First-principles data

According to revPBE, cubic ordered SrHf0.5Zr0.5O3 (space group Fm-3m) has an average volume per atom of 14.6 A^3/atom.
According to GGA-PBEsol, monoclinic CoNiGeSi (space group Pm) has an average volume per atom of 12.3 A^3/atom.
At the LDA level, orthorhombic Al4P2AsBi (space group Pmm2) (at 1.5 gigapascals) shows an average volume per atom of 22.4 A^3/atom.
According to GFN1-xTB (tight binding), Ti5Nb2C3N4 (space group R3m) (at 4 GPa) has an average volume per atom of 8.7 A^3/atom.
At the MEAM (force field) level, rhombohedral Ti4C3 (space group R3m) (-1% axial strain in the [0001] direction) (remark: doubtful: it relaxed to a cell whose proportions differ from the given one's by over 8%) shows an average volume per atom of 11.9 A^3/atom.
At the GGA-PBEsol level, orthorhombic ordered MoGe0.5Si1.5 (space group Aem2) shows an average volume per atom of 13.7 A^3/atom.
At the r²SCAN level, rhombohedral Li2SnWO6 (space group R3) shows an average volume per atom of 10.4 A^3/atom.
According to GGA-PBEsol, cubic TiW (space group Pm-3m) (+0.5% biaxial strain parallel to (001)) has an average volume per atom of 15.5 A^3/atom.
At the SevenNet-0+D3(BJ) (machine-learned potential) level, tetragonal Sc2AlN3 (space group I4/mmm) (+3% axial strain in the [110] direction) shows an average volume per atom of 10.5 A^3/atom.
According to GGA-PBEsol, tetragonal Sr2SnTiO6 (space group P4/mmm) (input structure in space group P4/mmm) has an average volume per atom of 12.6 A^3/atom.
According to PBE+D3(BJ), R-niobium(V) oxide has an average volume per atom of 14.1 A^3/atom. When it is measured, the volume is 14.64 Å³/atom (diffraction).
According to GGA-PBEsol, In3GaAlN5 (space group Cm) has an average volume per atom of 11.7 A^3/atom.
At the WC level, monoclinic Ba4ZrSnO8 (space group C2/m) shows an average volume per atom of 16.5 A^3/atom.
At the SCAN level, trigonal SrAlSnH (space group P3m1) shows an average volume per atom of 22.4 A^3/atom.
At the MACE-MPA-0 (machine-learned potential) level, BaFe2P2I2 (space group Immm) (-0.5% uniaxial strain along [100]) (remark: doubtful: it relaxed to a cell whose proportions differ from the given one's by over 8%) shows an average volume per atom of 30.1 A^3/atom.
At the PET-OMAD-S+D3(BJ) (machine-learned potential) level, monoclinic ordered HfSe1.75Te0.25 (space group Pm) shows an average volume per atom of 23.1 A^3/atom.